DFT results

We ran r²SCAN+SOC on a substitutional Pt impurity at the Si site (next to 4 Si and 4 Zr) in ZrSi₂ [C2/c] (1 in every 20 substituted) and found that its density of states within about 0.4 eV of the Fermi level is 0.258 states/eV per atom.

We ran LDA on NaSe [P6₃/mmc] and found that its bulk modulus is 30 GPa.

We ran AM05 on the neutral Cu interstitial in MoLa₃O₆ [R3̄] (40 atoms per supercell) (remark: not the ground state) and found that its computed gap between filled and empty levels is 0.110 eV.

When chalcopyrite CdGeAs₂ [I4̄2d] is calculated with HSE06, the lattice constant a is 5.985 Å and the lattice constant c is 11.31 Å. When it is measured, a = 5.943, c = 11.216 Å (298 K, X-ray diffraction).

We ran r²SCAN+SOC on a neutral Pd antisite on the In site in In₂Pd₉Y [P4/mmm] (24-atom simulation cell, with respect to the elemental phases) (remark: doubtful: it includes the strain energy of another functional's geometry) and found that its defect formation energy is 2.05 eV.

When a neutral As antisite on the Bi site in Rh₂AsBi [P2₁/c] (32 atoms per supercell) is calculated with HSE06, the density of states within about 0.4 eV of the Fermi level is 0.421 states/eV per atom.

We ran PBEsol on ScSi [P2₁/m] and found that its volume is 17.7 Å³/atom.

When a substitutional P impurity at the C site (site 3 of 4) in Nb₃Ti₃Hf₂C₄ [P3m1] (1 in every 16 substituted) is calculated with PBEsol, the density of states within about 0.4 eV of the Fermi level is 0.669 states/eV per atom.

When MnGe(101̄1) [P6/mmm] (10.8 Å thin film) is calculated with PBEsol, the surface energy is 2.22 J/m2.

When orthorhombic perovskite ScYO₃(001) (5.4 Å thin film) is calculated with LDA, the computed smallest direct gap is 3.401 eV.

When a substitutional Ru impurity at the Fe site in FeLa₂LiO₆ [R3̄] (1 in every 4 substituted) is calculated with mBEEF (remark: not the ground state), the net spin moment of the cell is 12 μB and the largest spin moment on one atom is 2.457 μB.

We ran WC on Sr₃SSe₂ [Immm] (remark: doubtful) and found that its mean electron mass is 0.38 m_e.

We ran r²SCAN+SOC on Y substituting for Pd in δ-Pd2Al3 [P-3m1] (1 in 18) (remark: doubtful: it includes the strain energy of another functional's geometry) and found that its substitution energy is 3.71 eV.

When a neutral Ga vacancy (next to 2 N) in Ga4NPAs2 [Amm2] (32-atom cell, from the pure elements) is calculated with SevenNet-0 (machine-learned potential), the defect formation energy is 0.68 eV.

We ran PBEsol on Li₃SbNi₂O₆(010) [C2/m] (13.4 Å thin film) and found that its electron affinity is 4.45 eV.

When Ga substituting for Cd (site 1 of 2) in MgCd3Te4 [Pmm2] (1 in 12) is calculated with DD-r²SCANH (remark: doubtful), the net spin moment of the cell is 1 μB.

We ran rev-vdW-DF2 on HgCd₂S₂Se(010) [Imm2] (8.4 Å thin film) and found that its electron affinity is 4.69 eV.

When BiRbF₆ [R3̄] is calculated with HISS, the computed smallest direct gap is 6.450 eV.

We ran PBEsol on Ni₂UP₂(100) [I4/mmm] (7.4 Å thin film) and found that its surface energy is 2.12 J/m2.

We ran HSE06 on Ga substituting for Ge (site 5 of 5) in Sn3Ge5SeTe7 [P1] (1 in 10) (remark: doubtful: it includes the strain energy of another functional's geometry) and found that its substitution energy is -0.23 eV.

When Ta2NbCo2Cu [I4/mmm] is calculated with MACE-MPA-0 (machine-learned potential), the bulk modulus is 176 GPa.

We ran PET-OMat-S (machine-learned potential) on Ta3Nb8 [C2/m] and found that its energy of formation is 0.00 eV/atom.

When a substitutional Zr impurity at the Ta site in AuTa₂ [Fmmm] (Zr doping level: 5.56%) is calculated with r²SCAN+SOC, the density of states within about 0.4 eV of the Fermi level is 0.646 states/eV per atom.

When a neutral vacancy on the As sublattice (site 2 of 2) in Sn₄As₃S [Cmmm] (32 atoms per supercell) is calculated with r2SCAN, the mean outward shift of the defect site's first shell of neighbours is -0.007 Å and the largest shift of a host atom is 0.200 Å.

We ran HISS on In₂Ir₃ScZr [Pm] and found that its density of states within about 0.4 eV of the Fermi level is 0.470 states/eV per atom.

We ran LDA on a substitutional Hf impurity at the vanadium site in MoVNb₂ [F4̄3m] (1 in every 8 substituted) and found that its density of states within about 0.4 eV of the Fermi level is 1.242 states/eV per atom.

We ran LAK on the (11-20) surface of Sr2SbBr [R-3m] (11.9 Å film) and found that its electron affinity is 2.79 eV.

When InCo₂Nb₂(101) [P4/mbm] (4.2 Å thin film) is calculated with PBEsol, the work function is 3.76 eV.

We ran TASK on S [C2/c] and found that its mean electron mass is 1.39 m_e.

When W substituting for Nb in Nb3Rh [Pm-3n] (1 in 24) is calculated with r2SCAN, the density of states within about 0.4 eV of the Fermi level is 0.849 states/eV per atom.

We ran HSE06 on AgPt₈(0001) [P3̄1m] (6.8 Å thin film) and found that its computed band gap is 0.00 eV.

We ran PBEsol on a substitutional Pt impurity at the Fe site (site 2 of 2) in Fe₄Mn₃ [R3] (1 in every 20 substituted) (remark: doubtful: two programs disagree under PBEsol) and found that its density of states within about 0.4 eV of the Fermi level is 1.307 states/eV per atom, its spin polarisation near the Fermi level is 17.87 % and its net spin moment of the cell is 43.42 μB.